* As2KLiMg2 (space group P4/nmm): HSE06 computed band gap 2.22 eV
* BiNdO6Ra2 (space group C2/m): HSE06 (remark: 4f levels left out) computed band gap 3.68 eV
* BaFeO3 (space group R-3m): r2SCAN+U computed band gap 0.66 eV
* Te2Br (space group P-1): HSE06 computed band gap 0.74 eV [experiment: Te2Br (phase not stated): band gap = 0.6 eV (single crystal, electrical conductivity vs temperature)]
* SrI2 (space group I4/m): HSE06 computed band gap 5.08 eV
* Ca2Cl2Te (space group R-3m): HSE06 computed band gap 3.34 eV
* AsKSn (space group P63mc): DD-RSH-CAM with spin-orbit coupling computed band gap 1.03 eV [experiment: optical gap = 0.65 eV (from a Tauc plot for an indirect gap, at an unstated temperature, by diffuse reflectance)]
* Cu2O4P (space group I-42m): r²SCAN computed band gap 0.00 eV
* AlMn9 (space group Pmc21): r²SCAN computed band gap 0.00 eV
* MnWN2 (space group P63/mmc): r²SCAN computed band gap 0.84 eV
* CaMgS2 (space group R-3m): r2SCAN+rVV10 computed band gap 3.14 eV
* Cl6NaTeTl (space group P312): HSE06 computed band gap 3.02 eV
* Po2TeY2 (space group R-3m): HSE06+D3 computed band gap 0.80 eV
* Be2F5Na (space group Cc): HSE06 computed band gap 9.35 eV
* matlockite (lead chloride fluoride): r2SCANh computed band gap 4.53 eV [experiment: band gap = 5.2 eV (single crystal, reflection spectroscopy)]
* AgAuNa2S2 (space group C2/c): HSE06 computed band gap 3.08 eV
* BeCl3Cs (space group P31): r2SCAN+rVV10 computed band gap 6.13 eV
* I8In2Pd (space group C2/m): optB86b-vdW computed band gap 0.96 eV
* Cs2KInCl6 (space group Fm-3m): HSE06 computed band gap 5.18 eV
* NaCuO2 (sodium cuprate(III)) (space group C2/m): HSE06 computed band gap 2.58 eV
* Cl4Sc2Zr (space group P21/m): HSE06 computed band gap 0.63 eV
* La2MoO6 (space group I-42m): r2SCANh computed band gap 4.86 eV [experiment: band gap = 3.65 eV (powder, absorption edge from reflection spectrum)]
* P2S6Zr (space group R3): HSE06 computed band gap 2.84 eV
* AgNbRb2Se4 (space group Fddd): r2SCAN+rVV10 computed band gap 2.05 eV